Simulation summary

| Compound | Space group | System | Functional | Remark | Result | measured |
|---|---|---|---|---|---|---|
| GaAl2As3 | Imm2 | +3% biaxial strain in the (001) plane, other dimensions held | rev-vdW-DF2 | - | theoretical minimum direct band gap 0.837 eV | - |
| GaTe | - | freestanding sheet, +1.5% biaxial strain in its plane | DFT-r2SCAN | - | theoretical minimum direct band gap 1.889 eV | - |
| MoReS$_4$ | - | freestanding sheet, +1.6% biaxial strain in its plane | DFT-PBEsol | - | work function Φ 4.36 eV | - |
| CuAl3 | P4/mmm | - | EAM (force field) | without LO-TO splitting | highest Γ-point phonon frequency 289 1/cm | - |
| WMoS$_2$Se$_2$ | P-6m2, hexagonal | +1.2% biaxial strain in the (0001) plane | PBE+D3(BJ) | - | lowest optical phonon frequency at Γ (imaginary shown as negative) 31.39 1/cm | - |
| NaFeAs | P4/nmm, tetragonal | - | DFT-PBE | - | magnetization M 0.00 μB/atom | - |
| MnCoGa2 | P4/mmm | - | DFT-PBEsol | - | volume 12.1 Å3/atom | MnCoGa2 (Fm-3m): volume = 12.47 Å³/atom (diffraction) |
| B20 RuSi | - | at 6 GPa | PET-OMat-S (machine-learned potential) | without LO-TO splitting | highest Γ-point phonon frequency 440 1/cm | - |
| Ga2PC2 | I4/mmm | - | MACE-MPA-0 (machine-learned potential) | doubtful: it relaxed to a cell whose proportions differ from the given one's by over 8% | lowest optical phonon frequency at Γ (imaginary shown as negative) -206.2 1/cm | - |
| LuCu$_4$Al$_8$ | I4/mmm, tetragonal | -0.5% biaxial strain in the (001) plane | DFT-r2SCAN | - | electronic DOS in a window of about ±0.4 eV centered on the Fermi energy 0.236 states/eV per atom; elastic strain energy 0.709 meV/atom; ⟨σ$_∥$⟩ (tension positive) -1.287 GPa | - |
| InAlPAs | Pmm2, orthorhombic | -1% uniaxial strain along [100] | DFT-PBEsol | - | length of lattice vector a 4.026 Å; unit-cell parameter b 4.094 Å; cell parameter along the c axis 5.803 Å; calculated density 4.299 g cm⁻³; average nearest-neighbor distance ⟨d$_{NN}$⟩ 2.447 Å; shortest bond length from As to its first coordination sphere 2.460 Å | - |
| Hf3NbO8 | Pmm2 | - | SevenNet-0 (machine-learned potential) | - | enthalpy of formation -3.21 eV/atom | - |
| WSSe | - | freestanding sheet, +2.4% biaxial strain in its plane | DFT-PBE | - | lowest optical phonon frequency at Γ (imaginary shown as negative) 193.6 1/cm | - |
| CaPbHf$_2$O$_6$ | Amm2, orthorhombic | - | MACE-MPA-0 (machine-learned potential) | - | energy per atom referenced to the P4/mmm structure -43.92 meV/atom | - |
| EuCo$_3$Ag$_2$ | P6/mmm, hexagonal | - | PET-OMat-S (machine-learned potential) | - | single-crystal elastic constant C44 40.81 GPa | - |
| Ce3ZrO8 | P4/mmm | - | DFT-PBE | - | volume 13.0 Å3/atom | - |
| CaGaGeH | P3m1 | - | PET-OMAD-S (machine-learned potential) | without LO-TO splitting | highest Γ-point phonon frequency 1177 1/cm | - |
| InAlN$_2$ | P3m1, trigonal | - | DFT-PBEsol | - | theoretical E$_{gap}$ 0.30 eV | Al0.5In0.5N (alloy, wurtzite, P63mc): optical gap = 2.56 eV (film, sputtered on sapphire, degenerate n-type 10^20-10^21 cm-3, Burstein-Moss shifted) |
| LaBiAl2O6 | I-42m | -1.5% biaxial strain in the (001) plane | DFT-PBE | - | theoretical minimum direct band gap 2.695 eV | - |
| corundum-type In2O3 | R-3c | +4.5% shear strain between [1-100] and [0001] | DFT (LDA) | - | effective mass of electrons 0.15 mₑ | unstrained In2O3 (Ia-3): electron mass = 0.3 m_e (density-of-states) |
| RuCoIrSi$_6$ | P3m1, trigonal | - | DFT-PBEsol | - | volume 14.1 Å3/atom | - |
| In$_5$N$_2$Sb$_2$As | C2, monoclinic | - | PET-MAD-S 1.6 (machine-learned potential) | - | lowest optical phonon frequency at Γ (imaginary shown as negative) 54.19 1/cm | - |
| Sr$_2$TiSnO$_6$ | P4/mmm, tetragonal | at 9 GPa | B3LYP | - | theoretical E$_{gap}$ 4.95 eV | - |
| FeCo$_4$Ni | P3m1, trigonal | +0.5% biaxial strain in the (0001) plane | DFT-PBEsol | - | strain along the (0001) plane normal -0.254 % | - |